InGaPAs [P3m1], neutral In vacancy, 36-atom cell, from the pure elements
functional: PET-OMat-S (machine-learned potential)
E_form: 2.41 eV

Bi2Te3 [R-3m]
functional: PBE+D3(BJ)
computed bandgap energy: 0.25 eV
experiment: band gap 0.13 eV (298 K)

InAlAsP [P3m1], Si replacing As, 1 in 9
functional: HSE06
computed maximum gap around the Fermi energy: 1.600 eV
computed ε(lowest unoccupied) − ε(highest occupied): 0.000 eV
net magnetic moment of the simulation cell (spin only): 1 μB
maximum site-projected spin moment: 0.069 μB

delta′-NbN, (11-20) face, 8.9 Å film
functional: PBEsol
electron work function: 3.95 eV
experiment: NbN (phase not stated): work function 3.92 eV

MnFePdSi [F-43m]
functional: MS2
density of states within about 0.4 eV of the Fermi energy: 0.370 states/eV per atom
spin polarization around the Fermi energy: 71.44 %
maximum site-projected spin moment: 3.361 μB

α-cristobalite SiO2
functional: BKS (force field)
V/N: 13.2 Å^3/atom
experiment: volume 14.36 Å³/atom (301 K, diffraction)

MnNbC2 [P63/mmc], (10-10) face, 7.3 Å film
functional: PBE
remark: doubtful
density of states within about 0.2 eV of the Fermi energy: 0.576 states/eV per atom

GaAl3O6 [R3], neutral Al vacancy (site 3 of 3), 40-atom cell
functional: PBEsol
average outward displacement of the defect's nearest neighbors: 0.155 Å
maximum host-atom displacement: 0.178 Å

HgCd3S3Se [P3m1], neutral native Cd interstitial, 32-atom cell, from the pure elements
functional: r2SCAN
E_form: 0.77 eV

Ga4AlAs4Sb [Cm], (010) face, 4.1 Å film
functional: PBE
ionisation energy: 5.07 eV

3R-GaSe, freestanding sheet, 2 layers
functional: r2SCAN+D3(BJ)
ionisation energy: 5.69 eV
experiment: GaSe (P-6m2): ionisation energy 5.4 eV (ultraviolet photoemission in ultrahigh vacuum)

GeSb2Te4 [R3m]
functional: r2SCAN+rVV10
lattice parameter a: 4.242 Å
unit-cell parameter c: 41.95 Å
ρ: 6.297 g cm⁻³
mean nearest-neighbour distance: 2.965 Å
avg. interlayer spacing: 13.98 Å
experiment: GeSb2Te4 (stable, layered, R-3m): density 6.467 g/cm³ (calculated from lattice parameters)